Computed values

- Ag2Au3 (C2/m), at 8 GPa: MACE-MPA-0 (machine-learned potential) frequency of the lowest Γ-point optical mode (negative values denote imaginary frequencies) 67.45 cm^-1
- O8Ru3W (Immm): SevenNet-l3i5 (machine-learned potential) frequency of the lowest Γ-point optical mode (negative values denote imaginary frequencies) 96.73 cm^-1
- Z-phase CrNTa (P4/nmm), (001)-plane biaxial strain: +1.5%, cell clamped out of plane: DFT (PBEsol) frequency of the lowest Γ-point optical mode (negative values denote imaginary frequencies) 104.1 cm^-1
- IK2O6Y (Fm-3m), (001)-plane biaxial strain: +3%, cell clamped out of plane: rVV10 frequency of the lowest Γ-point optical mode (negative values denote imaginary frequencies) 85.13 cm^-1
- Ba2H6Mg (Fm-3m): r2SCAN+D3(BJ) frequency of the lowest Γ-point optical mode (negative values denote imaginary frequencies) 98.09 cm^-1, ⟨ε∞⟩ 4.261, orientationally averaged refractive index in the long-wavelength limit 2.064, Δn (ne − no) 0.000
- NiTi3 (P4/mmm): DFT (r2SCAN) frequency of the lowest Γ-point optical mode (negative values denote imaginary frequencies) 156.8 cm^-1
- MgSe4Tl2 (R-3m): rVV10 frequency of the lowest Γ-point optical mode (negative values denote imaginary frequencies) 19.41 cm^-1
- high-temperature tetragonal niobyl phosphate, +0.8% isotropic strain within the (100) plane: DFT (r2SCAN) frequency of the lowest Γ-point optical mode (negative values denote imaginary frequencies) 30.53 cm^-1
- AsBaHHg (P4/nmm): PET-MAD-S 1.6 (machine-learned potential) frequency of the lowest Γ-point optical mode (negative values denote imaginary frequencies) 39.78 cm^-1
- Ge2Hf2NbTa (P-4m2): PET-MAD-S 1.6 (machine-learned potential) frequency of the lowest Γ-point optical mode (negative values denote imaginary frequencies) 82.41 cm^-1
- Pd3PtSc2 (R-3m): DFT (r2SCAN) frequency of the lowest Γ-point optical mode (negative values denote imaginary frequencies) -71.32 cm^-1
- Cd3Se2Te3Zn2 (R3m): hybrid DFT (HSE06) frequency of the lowest Γ-point optical mode (negative values denote imaginary frequencies) 25.10 cm^-1
- Ba4PBiO (I4mm): DFT (r2SCAN) frequency of the lowest Γ-point optical mode (negative values denote imaginary frequencies) 31.63 cm^-1
- Hf4SSe3Ta4 (I4mm): rVV10 frequency of the lowest Γ-point optical mode (negative values denote imaginary frequencies) 54.21 cm^-1
- sulfurous anhydride (Aea2), at 2 GPa: rVV10 frequency of the lowest Γ-point optical mode (negative values denote imaginary frequencies) 87.45 cm^-1
- Pb6SSe5 (C2/m), (100)-plane biaxial strain: +1%, cell clamped out of plane: DFT (PBEsol) frequency of the lowest Γ-point optical mode (negative values denote imaginary frequencies) 26.90 cm^-1
- Zn4SSe3 (P3m1), at 4.5 GPa: PET-OMat-S (machine-learned potential) frequency of the lowest Γ-point optical mode (negative values denote imaginary frequencies) 40.65 cm^-1
- RuSn2 (I4/mcm), +2% isotropic strain within the (110) plane: hybrid DFT (HSE06) frequency of the lowest Γ-point optical mode (negative values denote imaginary frequencies) 85.57 cm^-1
- Au2V3 (I4/mmm): DFT (r2SCAN) frequency of the lowest Γ-point optical mode (negative values denote imaginary frequencies) 70.57 cm^-1
- In4GaPAs4 (Imm2), -2.4% uniaxial strain along [010]: PET-OMat-S (machine-learned potential) frequency of the lowest Γ-point optical mode (negative values denote imaginary frequencies) 43.62 cm^-1
- Sb2SeTe2 (Immm): MACE-MPA-0 (machine-learned potential) frequency of the lowest Γ-point optical mode (negative values denote imaginary frequencies) -69.61 cm^-1
- PSnSr (P4/nmm): hybrid DFT (HSE06) frequency of the lowest Γ-point optical mode (negative values denote imaginary frequencies) 53.96 cm^-1
- Y3ScO6 (R-3): DFT (r2SCAN) frequency of the lowest Γ-point optical mode (negative values denote imaginary frequencies) 108.1 cm^-1, ⟨ε∞⟩ 3.857, orientationally averaged refractive index in the long-wavelength limit 1.964, Δn (ne − no) -0.020
- BrI2In (P-1): rVV10 frequency of the lowest Γ-point optical mode (negative values denote imaginary frequencies) 26.67 cm^-1
- AuPdZn (I4mm), +1.5% isotropic strain within the (001) plane: DFT (r2SCAN) frequency of the lowest Γ-point optical mode (negative values denote imaginary frequencies) 95.55 cm^-1
- half-Heusler ScAuSn (F-43m), at 6 GPa: DFT (PBEsol) frequency of the lowest Γ-point optical mode (negative values denote imaginary frequencies) 168.9 cm^-1, mean κ_lat (T = 300 K) 16.04 W/m·K, direction-averaged lattice contribution to the thermal conductivity at 300 K with every element isotopically pure 16.24 W/m·K; vs experiment: ScAuSn (F-43m) at ambient pressure: thermal conductivity = 11 W/(m K) (polycrystal, 295 K, less the electrons' part, flash diffusivity with Dulong-Petit heat capacity)
- Cd2MgO5Zn2 (Imm2): MACE-MPA-0+D3(BJ) (machine-learned potential) frequency of the lowest Γ-point optical mode (negative values denote imaginary frequencies) 47.27 cm^-1
- KCdPO4 (I-4): DFT (PBEsol) frequency of the lowest Γ-point optical mode (negative values denote imaginary frequencies) 49.85 cm^-1, ⟨ε∞⟩ 2.534, orientationally averaged refractive index in the long-wavelength limit 1.592, Δn (ne − no) -0.009
- AlMg2Ru (P63/mmc): MACE-MPA-0 (machine-learned potential) frequency of the lowest Γ-point optical mode (negative values denote imaginary frequencies) 95.83 cm^-1
- cubic tricopper nitride: DFT (LDA) frequency of the lowest Γ-point optical mode (negative values denote imaginary frequencies) 91.25 cm^-1
- Sc3SbSe2 (Immm), at 0.5 GPa: HSE12s frequency of the lowest Γ-point optical mode (negative values denote imaginary frequencies) 72.91 cm^-1
- AuCaSiZn2 (I4mm): DFT (PBEsol) frequency of the lowest Γ-point optical mode (negative values denote imaginary frequencies) 83.56 cm^-1